Simulation summary

MnFeTe2 (space group P-3m1, No. 164)
functional: PBE
maximum spin magnetic moment on a single atom: 3.647 Bohr magnetons

WMoS4 (space group P-6m2), Sb substituting for Mo, under +2.25% of biaxial strain in the (0001) plane, 25% Sb
functional: r2SCAN
maximum spin magnetic moment on a single atom: 0.209 Bohr magnetons

α-Li3N, V(Li)[0] (2-fold site), supercell of 32 atoms
functional: LDA
maximum spin magnetic moment on a single atom: 0.247 Bohr magnetons

NaCrSSe (space group R3m)
functional: LDA+U
maximum spin magnetic moment on a single atom: 3.228 Bohr magnetons

CdMnBr2Cl2, sheet
functional: WC
maximum spin magnetic moment on a single atom: 4.372 Bohr magnetons

Zn15PS14 (space group Cm, No. 8)
functional: LDA
remark: doubtful
maximum spin magnetic moment on a single atom: 0.000 Bohr magnetons

In17RuP12As6 (space group Cm, No. 8)
functional: PBE
remark: doubtful
maximum spin magnetic moment on a single atom: 0.100 Bohr magnetons

RbNaH2O2 (space group Pm), P substituting for O (5-fold site), under +1% of biaxial strain in the (001) plane (on the ordered crystal's own axes), 1 in 12
functional: PBE
remark: doubtful
maximum spin magnetic moment on a single atom: 0.082 Bohr magnetons

FeNiI4, sheet
functional: PBEsol
remark: doubtful: the moment doesn't fit the electron count, so bands are partly filled on this k-mesh
maximum spin magnetic moment on a single atom: 3.333 Bohr magnetons

Cs2MnH3F3 (space group Fmm2, No. 42)
functional: HSE06
maximum spin magnetic moment on a single atom: 3.020 Bohr magnetons

Hf3ZrTi2N6 (space group P-1, No. 2), vanadium dopant on a titanium site, on 1 of 4 sublattice sites
functional: HSE06+D3(BJ)-ATM
maximum spin magnetic moment on a single atom: 1.919 Bohr magnetons

Ga3Al9O17N (space group P1, No. 1)
functional: LDA
maximum spin magnetic moment on a single atom: 0.884 Bohr magnetons

stannite Cu2CdSnS4 (space group I-42m, No. 121), V(Cd)[0], supercell of 32 atoms
functional: LDA
maximum spin magnetic moment on a single atom: 0.000 Bohr magnetons

Ge3Si3N8 (space group C2, No. 5), V(N)[0] (site 4 of 4), supercell of 28 atoms
functional: TPSS
maximum spin magnetic moment on a single atom: 0.184 Bohr magnetons

BaSrMn2O6 (space group P-6m2, No. 187)
functional: PBE
remark: not the ground state
maximum spin magnetic moment on a single atom: 2.807 Bohr magnetons

CuCrO2 (space group C2/m, No. 12)
functional: WC
maximum spin magnetic moment on a single atom: 2.667 Bohr magnetons
experimental value: CuCrO2 (R-3m): ordered moment = 2.8 μB (single crystal, for Cr, 5 K, neutron diffraction)

CrTe, (10-10) film, ≈10 Å thick, Te → S substitution at the outermost Te sites
functional: HSE06
maximum spin magnetic moment on a single atom: 3.959 Bohr magnetons

(100)-oriented TiVO4 surface (space group Pmn21, No. 31), film thickness 7.4 Å
functional: PBEsol
maximum spin magnetic moment on a single atom: 0.893 Bohr magnetons

Fe4Co, (100) film, about 11 Å thick ({211} on the underlying cubic axes)
functional: PBEsol
maximum spin magnetic moment on a single atom: 2.762 Bohr magnetons

(11-20)-oriented CuFeOSe surface (space group P3m1, No. 156), film thickness 7.0 Å
functional: PBE
remark: not the ground state
maximum spin magnetic moment on a single atom: 3.226 Bohr magnetons

GeCr2SiSe6, sheet
functional: r2SCAN+rVV10
maximum spin magnetic moment on a single atom: 2.966 Bohr magnetons

V2F3Br3, sheet
functional: HSE03
maximum spin magnetic moment on a single atom: 1.590 Bohr magnetons

1T-Li2MnO2
functional: revPBE
maximum spin magnetic moment on a single atom: 4.342 Bohr magnetons

MnBi2Te4 (space group R-3m, No. 166), ε_biaxial = +3%, strain plane (0001)
functional: LDA
maximum spin magnetic moment on a single atom: 4.655 Bohr magnetons
experimental value: unstrained MnBi2Te4 (R-3m): ordered moment = 4.04 μB (for Mn, 10 K, neutron powder diffraction)